Simulation summary

Sn$_{3}$Se$_{2}$Cl$_{2}$ (space group C2/m) by r²SCAN+rVV10 -> computed minimum direct band gap with spin-orbit coupling 1.10 eV
cesium lead telluride (Cs$_{2}$Pb$_{2}$Te$_{3}$) (space group C2/c) by r²SCAN+rVV10 -> computed minimum direct band gap with spin-orbit coupling 0.72 eV
AuAsS$_{4}$ (space group P-1) by r²SCAN+rVV10 -> computed minimum direct band gap with spin-orbit coupling 1.48 eV
Ca$_{4}$SbNTe (space group Cmcm) by r²SCAN+rVV10 -> computed minimum direct band gap with spin-orbit coupling 1.22 eV
PbCsBrCl$_{2}$ (space group P4/mbm) by r²SCAN+rVV10 -> computed minimum direct band gap with spin-orbit coupling 1.38 eV [observed: PbCsBrCl2 (alloy, Pnma): band gap = 2.88 eV]
cesium mercury bromide (CsHg$_{2}$Br) (space group P2$_{1}$/m) by r²SCAN+rVV10 -> computed minimum direct band gap with spin-orbit coupling 1.90 eV
C$_{19}$H$_{14}$FeNO$_{3}$Re (space group P-1) by r²SCAN+rVV10 -> computed minimum direct band gap with spin-orbit coupling 1.94 eV
lanthanum tin oxide (La$_{2}$SnO$_{5}$) (space group Pbam) by DFT (r2SCAN) -> computed minimum direct band gap with spin-orbit coupling 2.86 eV
thallium niobium fluoride (Tl$_{3}$NbF$_{8}$) (space group P6$_{3}$mc) by DFT (r2SCAN) -> computed minimum direct band gap with spin-orbit coupling 3.50 eV
BaNbO$_{16}$I$_{5}$ (space group Cc) by DFT (r2SCAN) -> computed minimum direct band gap with spin-orbit coupling 3.32 eV [observed: band gap = 3.64 eV]
RbAg2ICl6 (space group P1) by r²SCAN+rVV10 -> computed minimum direct band gap with spin-orbit coupling 1.38 eV
NbHTeS (space group R3m) by r²SCAN+rVV10 -> computed minimum direct band gap with spin-orbit coupling 1.69 eV
Al$_{3}$AsTe$_{3}$ (space group Cm) by r²SCAN+rVV10 -> computed minimum direct band gap with spin-orbit coupling 0.92 eV
CaPb3I2Br6 (space group C2/m) by r²SCAN+rVV10 -> computed minimum direct band gap with spin-orbit coupling 2.29 eV
SrAc2HfO6 (space group R3) by DFT (r2SCAN) -> computed minimum direct band gap with spin-orbit coupling 4.66 eV
Ca$_{2}$Ba$_{2}$Sb$_{2}$Se (space group I4/mmm) by r²SCAN+rVV10 -> computed minimum direct band gap with spin-orbit coupling 0.67 eV